Computed values

* Gd3B2N3 [Cmmm]: PBEsol, quasi-harmonic to first order mean linear CTE (300–1000 K, PBEsol) 9.4 ppm/K, mean linear thermal expansivity at room temperature calculated with the PBEsol functional 8.1 ppm/K, GGA-PBEsol mean Grüneisen coefficient at room temperature 1.59, isochoric thermal pressure coefficient at room temperature calculated with the PBEsol functional 3.98 MPa/K
* Li2SiN2 [I-42d, #122]: the Bethe-Salpeter equation (on r2SCAN's bands) BSE binding energy of the lowest singlet exciton 0.573 eV, splitting between the lowest singlet and the lowest bright exciton 0.000 meV, total oscillator strength per unit volume of the lowest-energy bright exciton 4.80 per nm³, oscillator strength f of the lowest-energy bright exciton, maximized over light polarization 14.4 per nm³, E(S1) − E(T1) 117.4 meV
* La3Ga2AlH18 [P-3, #147]: DFT-r2SCAN net magnetization 0.00 μB per atom
* Sr2ScAsO6 [Fm-3m, #225]: DFT-r2SCAN formation energy from the elements -2.89 eV atom⁻¹
* CsAg3Se2 [C2/m]: r2SCAN+rVV10 electron effective mass m* 0.21 m₀
* rutile-type ruthenium dioxide, wavelength: 633, thickness: 200: DFT-PBEsol CIELAB b* 5, CIELAB chroma 43, fraction of incident solar radiation absorbed by a flat surface 44 %, visible light transmittance of a film 200 nm thick 4 %, width of the photon-energy interval showing hyperbolic behaviour 0.00 eV, absolute reflectance anisotropy between polarizations at 633 nm 8 points
* ZrTi(CN2)N2 [P3m1, #156]: r2SCAN+rVV10 (remark: without LO-TO splitting) highest Γ-point phonon frequency 2108 cm⁻¹
* RbReO3 [Pm-3m]: DFT-PBEsol Allen–Dynes logarithmic average frequency 41.3 meV, electron–phonon coupling constant times mean square phonon energy 559 meV²
* B2 ScPt: DFT-PBEsol formation energy from the elements -1.21 eV atom⁻¹ [experiment: formation enthalpy -209.6 kJ/mol]
* zirconium nickel tin half-Heusler, element: Sn: PBEsol, harmonic lowest Γ-point optical phonon frequency (PBEsol, negative if imaginary) 199 cm⁻¹, PBEsol wavenumber of the highest mode at q = 0 with no LO-TO correction 231 cm⁻¹, PBEsol-calculated frequency of the lowest-lying cell-doubling phonon (negative for an unstable mode) 99 cm⁻¹, PBEsol minimum phonon frequency ω_min (negative if imaginary, otherwise set to 0) 0 cm⁻¹, PBEsol highest phonon frequency ω_max 257 cm⁻¹, average phonon frequency (PBEsol) 177 cm⁻¹
* PdIn3 [P4/mmm, #123]: DFT-r2SCAN fraction of incident solar radiation absorbed by a flat surface 17 %, −ε1/ε2 at 800 nm 1.18, reflectivity at 800 nm 83 %, visible light transmittance of a film 10 nm thick 21 %
* Ta3SeS5 [P31m, #157]: r2SCAN+rVV10, from the optical spectrum plasma frequency ωp of the free electrons 4.49 eV
* NaH [Fm-3m], temperature: 600, bands: hse06, doping: 20: Boltzmann transport with scattering in proportion to the density of states (r2SCAN's bands fitted to HSE06's, with spin-orbit coupling) n-type Seebeck coefficient S (n = 10²⁰ cm⁻³, T = 600 K, scattering rate ∝ DOS) -202 μV K⁻¹, Seebeck coefficient α at 600 K for 10²⁰ cm⁻³ hole doping with relaxation time τ ∝ 1/DOS 389 μV K⁻¹
* Li2SmCuAs2 [P63mc, #186], temperature: 300: DFT-r2SCAN lattice contribution to the thermal conductivity at room temperature, maximized over direction (Boltzmann equation, r2SCAN functional) 5.31 W/(m K), κL (avg., isotopically pure, 300 K, r2SCAN-BTE) 4.40 W/(m K), four-phonon scattering fraction for heat-carrying modes at room temperature from the Boltzmann transport equation with r2SCAN 8 %, cutoff MFP giving half of the total lattice thermal conductivity at room temperature by the BTE with the r2SCAN meta-GGA 49.9 nm
* SrCu2Ge2 [I4/mmm, #139]: r2SCAN, for the best-conducting or the mean polarisation energy ħω_pl of the lowest plasma resonance (highest-conductivity or mean polarisation) 13.86 eV
* alpha-BiBr [C2/m]: DFT-HSE06 calculated smallest valence-to-conduction band separation at the same k-point 1.08 eV [experiment: band gap 0.22 eV (infrared absorption at room temperature)]